Simulation summary

ε-Ag₃Sn by PBEsol → volume 18.2 Å³ per atom; vs measured: volume 18.49 Å³/atom (diffraction)
SnMoSe₂S₂ [Pm, No. 6] by PBE+D3(BJ) (remark: doubtful: the cell and its end members may not have kept one structure) → energy of mixing from SnMoSe4 and SnMoS4 in the P21/m structure 3.729 meV/atom
LuScPt₂Bi₂ [R3m, No. 160], (112̄0) slab, thickness t = 4.7 Å by PBE → mean distance to the nearest neighbour 2.672 Å, distance between the film's outermost nuclei 2.957 Å, shortest distance between two atoms 2.518 Å
Cu₆SnGe [Pmm2, No. 25], neutral Cu-site vacancy (site 4 of 4), 32-atom simulation cell, with respect to the elemental phases by PBEsol → formation energy 0.54 eV
Sn3SSe5 [Cm], sheet, 2 layers by LDA (remark: doubtful) → electron effective mass 0.30 electron masses
CoNiSi₄ [C2/m, No. 12] by PET-OMat-S (machine-learned potential) → formation energy -0.43 eV per atom
GeSi₂O₆ [C2, No. 5], B on the Si site, 12.5% B doping by PBE+D3(BJ) → net spin moment of the cell 1 μB, largest spin moment on one atom 0.151 μB
gadolinium monosulfide (GdS) [Fm3̄m, No. 225] by PBEsol (remark: not the ground state) → lattice constant a 5.524 Å; vs measured: a = 5.56 Å
Ge₅S₂Te₃ [Cm, No. 8] by AM05 → theoretical smallest direct gap 0.416 eV
InGaN2 [P3m1], C substituting for N (next to 1 Ga and 3 In), under +0.75% of biaxial strain in the (0001) plane (on the ordered crystal's own axes), 1 in 18 by LDA (remark: doubtful: the moment doesn't fit the electron count, so bands are partly filled on this k-mesh) → net spin moment of the cell 0.778 μB, largest spin moment on one atom 0.188 μB
zinc blende SiGe, neutral Ge interstitial, 32-atom host supercell by LDA → theoretical widest gap near the Fermi level 0.544 eV, theoretical gap between filled and empty levels 0.000 eV; vs measured: Si0.5Ge0.5 (alloy, amorphous): optical gap 1.45 eV (film, hydrogenated a-Si,Ge:H, about 50 at.% Ge, glow discharge, Tauc plot)
SnSiC₂ [I4̄2d, No. 122] by PBE → volume 13.1 Å³ per atom
hexagonal pentatantalum trisilicide [P6₃/mcm, No. 193], Sc on the Ta site (8-fold site), 1 out of 20 by PBEsol → lattice constant a 7.474 Å, lattice constant c 5.229 Å, mean distance from the doped site to its 8 nearest neighbours 2.646 Å, change in volume per atom 0.319 %
Ag₂CuSn [P2₁/m, No. 11], (010) slab, thickness t = 4.6 Å by PBE (remark: doubtful: it includes the strain energy of another functional's geometry) → surface energy 0.75 J/m²
Ge2SSe [P21/m], sheet, 2 layers by optB88-vdW → electron affinity 3.66 eV
chalcopyrite copper gallium sulfide by PBEsol → volume 18.3 Å³ per atom; vs measured: volume 18.72 Å³/atom (diffraction)